First-principles data

## ordered K2Te0.75Se0.25 (space group Pm-3m)
PET-OMAD-S (machine-learned potential) results
bulk modulus: 15 GPa

## zircon-type LuPO4 (space group I4_1/amd), at a pressure of 3 GPa
PBEsol results
bulk modulus: 174 GPa
measured: LuPO4 (I41/amd): bulk modulus = 184 GPa (powder, high-pressure X-ray diffraction)

## HfSiTe (space group P4/nmm)
PBEsol results
bulk modulus: 56 GPa

## ordered CdS0.5Se0.5 (space group P-6m2)
PBEsol results
bulk modulus: 76 GPa